First-principles data

compound; symmetry; case; theory; remark; result; experiment
tetragonal Ga2Ni9Mn; P4/mmm; -; r²SCAN; -; magnetic moment 0.61 Bohr magnetons per atom; -
trigonal Ba3Si6O12N2; P-3; temperature: 300; HSE; -; "maximum directional lattice thermal conductivity κ_lat at room temperature (BTE with HSE06 force constants) 2.83 W/mK; directionally averaged lattice thermal conductivity κL of the isotopically pure crystal at room temperature from the HSE06 phonon BTE 2.44 W/mK; fraction of the scattering of heat-carrying phonons arising from four-phonon (4ph) processes in an HSE06 Boltzmann transport calculation at room temperature 9.0 %; Λ50 at room temperature (phonon BTE, HSE06) 4.6 nm; a-axis lattice thermal conductivity at room temperature (BTE, HSE06) 2.83 W/mK; κph,b (300 K, HSE06 BTE) 2.83 W/mK"; -
tetragonal Ga4Co3Mn; P4/mmm; -; r²SCAN; -; "shear modulus μ 72 GPa; modulus of elasticity in tension 186 GPa"; -
monoclinic SiTeS; P21/c; -; r2SCAN+rVV10; -; "mass density 3.57 g/cc; decomposition energy (negative if stable) 28 meV per atom; atomization energy per atom 3.86 eV atom⁻¹"; -
tetragonal Ti7HfBa8O24; I4mm; -; r²SCAN; -; "mass density 6.31 g/cc; decomposition energy (negative if stable) 6 meV per atom; atomization energy per atom 6.52 eV atom⁻¹"; -
monoclinic GaZn3Sr4H4; Pm; -; r²SCAN; -; magnetic moment 0.00 Bohr magnetons per atom; -
orthorhombic Bi2In2Tm5; Cmce; -; r²SCAN; "4f moments left out; the magnetic order is undecided"; magnetic moment 0.08 Bohr magnetons per atom; -
cubic Cr4ZnCuSe8; F-43m; -; r²SCAN; -; "maximum local magnetic moment 2.90 μ_B; μ0M 0.45 T; spin polarization ratio at the Fermi energy (absolute value) 69 %; lowest energy among non-FM spin configurations, referenced to FM 21 meV per magnetic atom"; Cu0.5Zn0.5Cr2Se4 (alloy, Fd-3m): ordered moment = 2.49 μB (for Cr, low-temperature neutron diffraction)